Within DFT (PBEsol), tetragonal HfTiCo2Pd2In2 (space group P4/nmm) (2/2 SL) is found to have a net magnetic moment μ of 0.2 μB per atom.

Within DFT (LDA), tetragonal Ti3Au (space group P4/mmm) is found to have a N(E) within ~0.4 eV of EF of 1.026 states/eV per atom.

Within DFT (LDA), triclinic InHS (space group P-1) (remark: doubtful: it includes the strain energy of another functional's geometry) is found to have a formation energy of -0.4 eV per atom.

Lu2NiIrAl4 (space group C2/m) (2 + 2 superlattice) was studied in MACE-MPA-0 (machine-learned potential), where its isotropic shear modulus μ (Hill approximation) equals 52.19 GPa, its polycrystalline Young's modulus (Hill) equals 134.2 GPa, its Poisson's ratio (Hill) equals 0.286, its polycrystalline longitudinal sound velocity equals 4.564 km s⁻¹, its vt (polycrystal) equals 2.498 km s⁻¹ and its elastic Debye temperature θD equals 318.9 K.

tetragonal YScAu2Cd2 (space group P4/mmm) (1/1 SL) was studied in OFR2, where its N(E) within ~0.4 eV of EF equals 0.432 states/eV per atom.

Within DFT (r2SCAN), ReSTe (space group F-43m) is found to have an a-axis lattice constant of 10.14 Å, a crystallographic density Dx of 8.823 g/cm³, an average distance from each atom to its closest neighbor of 2.497 Å and an avg. distance from Te to its 3 NNs of 2.818 Å. When it is measured, a = 10.057 Å (diffraction).

tetragonal FeCo4ZnGa2 (space group P4/mmm) was studied in SevenNet-l3i5 (machine-learned potential), where its atomic volume equals 12 A^3/atom.

rhombohedral Hf2Au2InGa (space group R3m) (1/1 SL) was studied in DFT (r2SCAN), where its average electron effective mass equals 0.39 mₑ.

Within PET-OMat-S (machine-learned potential), orthorhombic Mg5Cd5Y2 (space group Pmma) (2/2 SL) is found to have an isotropic shear modulus μ (Hill approximation) of 16.41 GPa, a polycrystalline Young's modulus (Hill) of 43.51 GPa, a Poisson's ratio (Hill) of 0.326, a polycrystalline longitudinal sound velocity of 3.559 km s⁻¹, a vt (polycrystal) of 1.810 km s⁻¹ and an elastic Debye temperature θD of 210.0 K.

K2ScInO4 (space group P-6m2) (2 + 2 superlattice) was studied in SevenNet-0 (machine-learned potential), where its isotropic shear modulus μ (Hill approximation) equals 47.10 GPa, its polycrystalline Young's modulus (Hill) equals 120.6 GPa, its Poisson's ratio (Hill) equals 0.280, its polycrystalline longitudinal sound velocity equals 5.989 km s⁻¹, its vt (polycrystal) equals 3.309 km s⁻¹ and its elastic Debye temperature θD equals 449.4 K.

An atomically thin sheet of Sb2SSe2 (2L, θ = 180°, Se atop S) was studied in DFT (LDA), where its electron affinity (EA) equals 4.9 eV.

cubic Li2YAg (space group F-43m) was studied in DFT (r2SCAN), where its formation energy equals 0.0 eV per atom.

tetragonal HfSb2 (space group P4/nmm) was studied in PET-MAD-S 1.6 (machine-learned potential), where its formation energy equals -0.4 eV per atom.

tetragonal GeSeS (space group P-4m2) (2/2 SL) was studied in PET-OMat-S+D3(BJ) (machine-learned potential), where its isotropic shear modulus μ (Hill approximation) equals 20.01 GPa, its polycrystalline Young's modulus (Hill) equals 51.57 GPa, its highest zone-center phonon frequency of the computed cell equals 416.2 cm^-1 and its Poisson's ratio (Hill) equals 0.288.

orthorhombic ZrHfSi2 (space group Pmn21) was studied in DFT (r2SCAN), where its crystallographic density Dx equals 7.835 g/cm³, its average distance from each atom to its closest neighbor equals 2.588 Å, its a-axis lattice constant equals 3.782 Å, its b lattice parameter equals 6.934 Å, its lattice constant c equals 5.268 Å and its avg. distance from Hf to its 7 NNs equals 2.756 Å.

hexagonal HfZrCSe (space group P-6m2) was studied in PET-OMAD-S (machine-learned potential), where its isotropic shear modulus μ (Hill approximation) equals 106.1 GPa, its polycrystalline Young's modulus (Hill) equals 259.4 GPa, its stiffness matrix element C11 equals 267.8 GPa, its stiffness matrix element C12 equals 83.95 GPa, its stiffness matrix element C13 equals 99.96 GPa and its stiffness matrix element C33 equals 300.8 GPa.